Computed values

MoTe2, sheet, +2% biaxial strain in its plane
functional: LAK
calculated energy band gap: 0.96 eV

HfMoN2 (P-6m2, #187), -2% biaxial strain parallel to (0001)
functional: PBEsol
calculated energy band gap: 0.00 eV

anatase titanium dioxide (I41/amd, #141), 8 GPa
functional: HSE06
calculated energy band gap: 3.55 eV
experiment: TiO2 (anatase, I41/amd) at ambient pressure: band gap = 3.2 eV

Si2CGe (P3m1), -1.5% biaxial strain in the (0001) plane
functional: RPBE
calculated energy band gap: 0.00 eV

ordered MnZr0.5Ti0.5O3 (R3, #146), biaxially strained by +3.6% in the (0001) plane, cell otherwise fixed
functional: HSE06
remark: not the ground state
calculated energy band gap: 2.65 eV

tantalum dioxyfluoride (TaO2F) (P4/mmm, #123), +1.5% [110] uniaxial strain, lateral dimensions fixed
functional: GW (G0W0 from PBE)
calculated energy band gap: 2.81 eV
experiment: unstrained TaO2F (perovskite-type with empty A site, Pm-3m): band gap = 4.1 eV (powder, diffuse reflectance)

AlBN2 (P-4m2, #115)
functional: GW (G0W0 from PBEsol)
calculated energy band gap: 4.53 eV

ordered Hf0.75Zr0.25C (Pm-3m, #221), in the unit cell of Hf3TaC4
functional: PBEsol
calculated energy band gap: 0.00 eV

In2N3Sc (Cmc21, #36), -1% [001] uniaxial strain
functional: r2SCAN+rVV10
calculated energy band gap: 1.86 eV

1T-SnSe2 (P-3m1), +2.4% biaxial strain in the (0001) plane, other dimensions held
functional: GW (G0W0 from PBE)
calculated energy band gap: 0.72 eV
experiment: SnSe2 (P-3m1): band gap = 1.0 eV (n-type)

NiSi2Zr (Pmn21, #31), +1.6% biaxial strain parallel to (001)
functional: PBE+rVV10L
calculated energy band gap: 0.00 eV

Ni3Rb2S4 (Fmmm, #69), -2.25% [010] uniaxial strain, lateral dimensions fixed
functional: HSE06
calculated energy band gap: 2.21 eV

silver oxide (Ag2O) (P-3m1, #164), in the unit cell of Ti2O
functional: PBE
calculated energy band gap: 0.00 eV
experiment: unstrained Ag2O (Pn-3m): band gap = 1.4 eV

α-magnesium hydride, 8 GPa
functional: PW91
calculated energy band gap: 3.81 eV

W2SeTe3 (P3m1), -2.4% biaxial strain in the (0001) plane
functional: HSE06@PBE
remark: doubtful: the step to a band edge, which was taken from another method's bands, may not hold here
calculated energy band gap: 1.03 eV

ordered Hf0.5Ti0.5OsAs (Amm2, #38), +1% biaxial strain parallel to (100)
functional: PBEsol
calculated energy band gap: 0.00 eV

ordered Mg0.625Zn0.375S0.5Se0.5 (Cm, #8)
functional: HSE06+D3(BJ)
calculated energy band gap: 3.04 eV

ordered W0.25Mo0.75Te2 (Imm2, #44), 6 GPa
functional: r2SCAN+rVV10
calculated energy band gap: 0.58 eV

C3Si5 (Pm, #6)
functional: LAK
calculated energy band gap: 0.00 eV

NbW2Mo3 (C2/m), +0.8% biaxial strain in the (001) plane
functional: PBEsol
calculated energy band gap: 0.00 eV

LaPbPI2 (P-6m2)
functional: LDA
calculated energy band gap: 0.00 eV

ordered Hf0.5Ti0.5N (Pmmn, #59), applied [010]–[001] shear of +3.6%
functional: PBE
calculated energy band gap: 0.00 eV

hafnium silicate (HfSiO4) (Fmmm, #69), -1.6% [010] uniaxial strain
functional: optB88-vdW
calculated energy band gap: 4.09 eV
experiment: unstrained HfSiO4 (amorphous): band gap = 6.0 eV

Mg2SiO4 (Fd-3m), -3% biaxial strain in the (001) plane
functional: mBJ
calculated energy band gap: 7.25 eV
experiment: unstrained Mg2SiO4 (forsterite, olivine, Pnma): band gap = 8.8 eV (approximate)

BiO6Pb2Sc (Fm-3m, #225)
functional: PBE
calculated energy band gap: 1.76 eV

CdCl6PbRb2 (P4/mmm, #123), 3 GPa
functional: HSE06@PBE
calculated energy band gap: 1.46 eV

ordered Hf0.25Zr0.75O2 (Pmm2, #25), -0.8% biaxial strain parallel to (100)
functional: HSE06@PBE
calculated energy band gap: 6.12 eV

CSiTi2 (P-6m2, #187)
functional: LDA
calculated energy band gap: 0.00 eV

AlGaO3 (R3c, #161)
functional: HSE06
calculated energy band gap: 5.78 eV
experiment: AlGaO3 (alloy, R-3c): band gap = 6.45 eV (film, XPS energy-loss onset)

I6PbSnTl2 (P4/mmm, #123)
functional: HSE06@PBE
calculated energy band gap: 1.25 eV

BiLiMg14O16 (P4/mmm, #123)
functional: PBE0@PBE
calculated energy band gap: 4.01 eV

ordered MgSn0.5Si0.5O3 (Cc, #9)
functional: HSE06@PBE
calculated energy band gap: 3.97 eV